formula & symmetry & case & experiment & functional & result \\
\hline
MnNaGe$_2$O$_6$ & C2/c & - & - & r2SCAN meta-GGA & net spin moment 0.40 μB/atom \\
PtSr$_4$O$_6$ & R$\bar{3}$c & - & - & r2SCAN meta-GGA & mass density 6.52 g cm⁻³; formation energy ΔE$_{cp}$ relative to the most competing phases -83 meV/atom; energy of cohesion 5.19 eV/atom \\
high-temperature germanium(IV) selenide & - & - & - & r²SCAN+D4 & static dielectric constant κ 7.5 \\
YCrO3 & Pnma & - & - & HSE06 hybrid DFT & theoretical energy gap 4.43 eV \\
SnCu$_3$ & P6$_3$/mmc & - & - & r2SCAN meta-GGA & net spin moment 0.00 μB/atom \\
HgCs$_3$I$_5$ & Pbca & - & - & r²SCAN+rVV10 & average volume per atom 47.6 Å^3/atom \\
InKSe$_2$ & I$\bar{4}$2d & - & InKSe2 (C2/c): volume 31.17 Å³/atom (diffraction) & HSE06+D3 & average volume per atom 30.3 Å^3/atom \\
chalcopyrite LiGaTe2 & I-42d & (110) surface & - & r2SCAN meta-GGA & ionization potential (IP) 5.83 eV \\